DFT results

At the r2SCAN+U level, rhombohedral perovskite LaMnO$_{3}$ shows an enthalpy of formation of -3.01 eV per atom. In the lab, LaMnO3 (Pnma) shows a formation enthalpy of -1425 kJ/mol (298.15 K, experimental standard enthalpy). At the r2SCAN+rVV10 level, Pb$_{2}$CrOsO$_{6}$ [R$\bar{3}$] shows an enthalpy of formation of -1.55 eV per atom. At the r2SCAN+rVV10 level, AgAlS$_{2}$ [R$\bar{3}$m] shows an enthalpy of formation of -0.82 eV per atom. At the DFT (r2SCAN) level, Sr$_{3}$Mg$_{9}$As$_{8}$ [P$\bar{3}$m1] shows an enthalpy of formation of -1.04 eV per atom. At the DFT (PBE) level, LaOsGe$_{3}$ [I4mm] shows an enthalpy of formation of -0.51 eV per atom. At the r2SCAN+rVV10 level, 2H-WSeS [P63mc] shows an enthalpy of formation of -0.75 eV per atom. At the r2SCAN+rVV10 level, AgAlSiO4 [R-3m] shows an enthalpy of formation of -2.48 eV per atom. At the DFT (r2SCAN) level, SrPt [Fm-3m] shows an enthalpy of formation of -0.69 eV per atom. According to DFT (r2SCAN), CsClO$_{4}$ [P$\bar{3}$m1] has an enthalpy of formation of -0.71 eV per atom. In experiments on CsClO4 (Pnma), the formation enthalpy is -443.1 kJ/mol (298.15 K, evaluated thermochemical table). According to DFT (r2SCAN), CaBeF$_{4}$ [Cmcm] has an enthalpy of formation of -3.89 eV per atom. According to r2SCAN+rVV10, Tm$_{2}$TeO$_{6}$ [P321] has an enthalpy of formation of -2.91 eV per atom. At the DFT (r2SCAN) level, Ba$_{2}$Ni$_{2}$Cl [P$\bar{6}$m2] shows an enthalpy of formation of -0.87 eV per atom.